Computed values

[PET-OMat (a learned potential that was trained on PBE), at its own relaxed structure and not DFT's] MnP-type platinum monogermanide (Pnma): enthalpy of formation = -0.5 eV per atom [experimental value: formation enthalpy -91 kJ/mol, or -0.47 eV per atom (by direct synthesis calorimetry)]
[vdW-DF3-opt2] K2SiO3 (P21/c): enthalpy of formation = -2.5 eV per atom [experimental value: K2SiO3 (phase not stated): formation enthalpy -365.9 kcal/mol (298 K)]
[PBE0] Zn2Te3O8 (C2/c): enthalpy of formation = -1.2 eV per atom [experimental value: formation enthalpy -1722 kJ/mol, or -1.373 eV/atom (powder, 298.15 K, acid-solution calorimetry in 5 N HCl)]
[rev-vdW-DF2] Heusler GaNbNi2: enthalpy of formation = -0.3 eV per atom